First-principles data

Measurements on CuGaO2 (Pna21) find a band gap of 1.47 eV (powder, diffuse reflectance absorption edge). According to r2SCAN+D3(BJ), CuGaO2 [Pna21] has a calculated smallest direct gap of 0.228 eV.